Calculated properties

| Compound | Symmetry | Case | Functional | Remark | Result | experiment |
|---|---|---|---|---|---|---|
| YMnGeO₅ | P1̄, triclinic | Al substitutional on Ge (Al_Ge), 1 of 4 replaced | HSE06 | - | calculated largest eigenvalue gap in the neighborhood of the Fermi level 2.502 eV; calculated highest occupied to lowest unoccupied eigenvalue gap 2.502 eV; total spin magnetic moment of the cell 1 μ_B; maximum local spin moment 3.429 μ_B | - |
| ordered In₀.₆₂₅Ga₀.₃₇₅Te₀.₂₅Se₀.₇₅ | P3m1, trigonal | neutral Ga antisite on the In site (Ga_In) (site 5 of 5), 48-atom supercell | r2SCAN+D3(BJ)-ATM | - | calculated largest eigenvalue gap in the neighborhood of the Fermi level 0.388 eV; calculated highest occupied to lowest unoccupied eigenvalue gap 0.388 eV | - |
| Ge₄Si₃ | Cm, monoclinic | - | HSE06 | - | calculated largest eigenvalue gap in the neighborhood of the Fermi level 1.042 eV; calculated highest occupied to lowest unoccupied eigenvalue gap 1.042 eV | - |
| ordered In₀.₄Al₀.₆As₀.₈Sb₀.₂ | I4̄m2, tetragonal | - | HSE06 | - | calculated largest eigenvalue gap in the neighborhood of the Fermi level 1.357 eV; calculated highest occupied to lowest unoccupied eigenvalue gap 1.357 eV | - |
| rock-salt lead selenide | - | Pt substitutional on Pb (Pt_Pb), doped with 3.7% platinum | DD-RSH-CAM | - | calculated largest eigenvalue gap in the neighborhood of the Fermi level 1.035 eV; calculated highest occupied to lowest unoccupied eigenvalue gap 1.035 eV; total spin magnetic moment of the cell 2 μ_B; maximum local spin moment 0.975 μ_B | undoped PbSe (halite, Fm-3m): band gap 0.27 eV |
| FrTl₂Cl₃ | I4/mmm, tetragonal | neutral Tl antisite on the Fr site (Tl_Fr), 30-atom supercell | r²SCAN | - | calculated largest eigenvalue gap in the neighborhood of the Fermi level 3.470 eV; calculated highest occupied to lowest unoccupied eigenvalue gap 3.470 eV | - |
| calcium metavanadate | C2/m, monoclinic | Se substitutional on O (Se_O) (site 1 of 3), 1 of 36 replaced | PBEsol | - | calculated largest eigenvalue gap in the neighborhood of the Fermi level 1.683 eV; calculated highest occupied to lowest unoccupied eigenvalue gap 1.683 eV | - |
| PbCl2 | Fm-3m | - | HSE06 | - | calculated largest eigenvalue gap in the neighborhood of the Fermi level 4.363 eV; calculated highest occupied to lowest unoccupied eigenvalue gap 4.363 eV | PbCl2 (orthorhombic, Pnma): band gap 4.86 eV (5 K, from n=1 and n=2 excitons, assumed hydrogenic, exciton series) |
| Cd₃Zn₄SSe₆ | Cm, monoclinic | Sb substitutional on Zn (Sb_Zn) (site 3 of 4), 1 of 12 replaced | PBEsol | - | calculated largest eigenvalue gap in the neighborhood of the Fermi level 0.825 eV; calculated highest occupied to lowest unoccupied eigenvalue gap 0.000 eV | - |
| TiPt₃SSe₇ | Cm, monoclinic | - | HSE06+D3(BJ) | - | calculated largest eigenvalue gap in the neighborhood of the Fermi level 0.315 eV; calculated highest occupied to lowest unoccupied eigenvalue gap 0.315 eV | - |
| ordered In₀.₂Ga₀.₈N | Imm2, orthorhombic | O substitutional on N (O_N) (next to 2 Ga and 2 In), 1 of 15 replaced | r2SCAN+D3(BJ)-ATM | - | calculated largest eigenvalue gap in the neighborhood of the Fermi level 1.248 eV; calculated highest occupied to lowest unoccupied eigenvalue gap 0.000 eV | In0.2Ga0.8N (alloy, P63mc): band gap 2.58 eV (film, 51 nm, band-edge photoluminescence peak) |
| Ge3Si | C2 | - | r²SCAN | - | calculated largest eigenvalue gap in the neighborhood of the Fermi level 0.923 eV; calculated highest occupied to lowest unoccupied eigenvalue gap 0.923 eV | - |
| Ga₄Al₃As₇ | P1, triclinic | neutral As antisite on the Ga site (As_Ga) (site 2 of 2), 42-atom supercell | HSE06 | - | calculated largest eigenvalue gap in the neighborhood of the Fermi level 0.995 eV; calculated highest occupied to lowest unoccupied eigenvalue gap 0.995 eV | - |
| SrB₂MnO₆ | R3̄, rhombohedral | neutral O monovacancy (V_O), 40-atom supercell | HISS | - | calculated largest eigenvalue gap in the neighborhood of the Fermi level 3.553 eV; calculated highest occupied to lowest unoccupied eigenvalue gap 3.553 eV; total spin magnetic moment of the cell 14 μ_B; maximum local spin moment 3.510 μ_B | - |
| CuZn₂AlTe₄ | I4̄2m, tetragonal | In substitutional on Al (In_Al), 1 of 5 replaced | HSE06 | - | calculated largest eigenvalue gap in the neighborhood of the Fermi level 2.008 eV; calculated highest occupied to lowest unoccupied eigenvalue gap 2.008 eV | - |
| Al₆PAs₄Sb | Pm, monoclinic | neutral Al monovacancy (V_Al) (next to 3 As and 1 Sb), 24-atom supercell | HSE06 | doubtful | calculated largest eigenvalue gap in the neighborhood of the Fermi level 0.754 eV; total spin magnetic moment of the cell 1 μ_B; maximum local spin moment 0.237 μ_B | - |
| ordered Cd₀.₂₅Hg₀.₂₅Zn₀.₅Te | Cm, monoclinic | - | PBEsol | - | calculated largest eigenvalue gap in the neighborhood of the Fermi level 0.414 eV; calculated highest occupied to lowest unoccupied eigenvalue gap 0.414 eV | - |
| H₆NC₂OCl | P2₁/m, monoclinic | - | HSE06+D3 | - | calculated largest eigenvalue gap in the neighborhood of the Fermi level 5.851 eV; calculated highest occupied to lowest unoccupied eigenvalue gap 5.851 eV | - |
| KB₂TaO₆ | Pmn2₁, orthorhombic | neutral B monovacancy (V_B), 40-atom supercell | r2SCAN+D3(BJ)-ATM | - | calculated largest eigenvalue gap in the neighborhood of the Fermi level 3.061 eV; calculated highest occupied to lowest unoccupied eigenvalue gap 0.570 eV | - |
| zinc aluminate spinel | Fd3̄m, cubic | Ag substitutional on Al (Ag_Al), 1 of 8 replaced | DD-RSH-CAM | doubtful | calculated largest eigenvalue gap in the neighborhood of the Fermi level 4.126 eV | - |
| Ca₂LaRuO₆ | Pc, monoclinic | - | r²SCAN | not the ground state | calculated largest eigenvalue gap in the neighborhood of the Fermi level 1.138 eV; calculated highest occupied to lowest unoccupied eigenvalue gap 1.138 eV | - |
| Ta₃VN₄ | P6̄m2, hexagonal | - | TPSSh | doubtful | calculated largest eigenvalue gap in the neighborhood of the Fermi level 0.215 eV; calculated highest occupied to lowest unoccupied eigenvalue gap 0.215 eV | - |
| silicon | P222₁, orthorhombic | - | HSE06 | - | calculated largest eigenvalue gap in the neighborhood of the Fermi level 1.464 eV; calculated highest occupied to lowest unoccupied eigenvalue gap 1.464 eV | Si (phase not stated): band gap 1.12 eV (298 K, indirect, bulk) |
| rock-salt YN | Fm-3m | Sr substituting for Y, 1 in 27 | HSE06 | doubtful: the k-mesh, or the interpolation on it, may be too coarse | calculated largest eigenvalue gap in the neighborhood of the Fermi level 1.136 eV | undoped YN (Fm-3m): band gap 1.5 eV |
| ordered ZrSnS₃.₅Se₀.₅ | P3m1, trigonal | - | HSE06+D3(BJ) | - | calculated largest eigenvalue gap in the neighborhood of the Fermi level 1.425 eV; calculated highest occupied to lowest unoccupied eigenvalue gap 1.425 eV | - |
| RbYIn₂Cl₆ | R3, rhombohedral | - | HSE06 | - | calculated largest eigenvalue gap in the neighborhood of the Fermi level 4.313 eV; calculated highest occupied to lowest unoccupied eigenvalue gap 4.313 eV | - |
| magnesium fluoride | Pbcn, orthorhombic | Bi substitutional on Mg (Bi_Mg), 1 of 8 replaced | mBJ | - | calculated largest eigenvalue gap in the neighborhood of the Fermi level 4.193 eV; calculated highest occupied to lowest unoccupied eigenvalue gap 2.800 eV | undoped MgF2 (P42/mnm): optical gap 11.8 eV (single crystal) |
| hexagonal rubidium hexafluorogermanate | P6₃mc, hexagonal | - | DD-r2SCANH | - | calculated largest eigenvalue gap in the neighborhood of the Fermi level 12.85 eV; calculated highest occupied to lowest unoccupied eigenvalue gap 12.85 eV | - |
| sodium orthothioborate | C2/c, monoclinic | neutral Na monovacancy (V_Na) (site 1 of 2), 28-atom supercell | HSEsol | - | calculated largest eigenvalue gap in the neighborhood of the Fermi level 2.954 eV; calculated highest occupied to lowest unoccupied eigenvalue gap 0.000 eV; total spin magnetic moment of the cell 1 μ_B; maximum local spin moment 0.090 μ_B | - |
| GaAlS₃ | R32, rhombohedral | neutral Ga monovacancy (V_Ga), 40-atom supercell | HSE06 | - | calculated largest eigenvalue gap in the neighborhood of the Fermi level 2.223 eV; calculated highest occupied to lowest unoccupied eigenvalue gap 0.000 eV | - |
| GeSi₅ | R3, rhombohedral | neutral interstitial H atom (Hᵢ), 48-atom supercell | HSE06 | - | calculated largest eigenvalue gap in the neighborhood of the Fermi level 0.629 eV; calculated highest occupied to lowest unoccupied eigenvalue gap 0.000 eV | - |
| Pb₇S₃Se₄ | C2/m, monoclinic | As substitutional on S (As_S) (site 2 of 2), 1 of 9 replaced | HSE06 | - | calculated largest eigenvalue gap in the neighborhood of the Fermi level 0.613 eV; calculated highest occupied to lowest unoccupied eigenvalue gap 0.000 eV | - |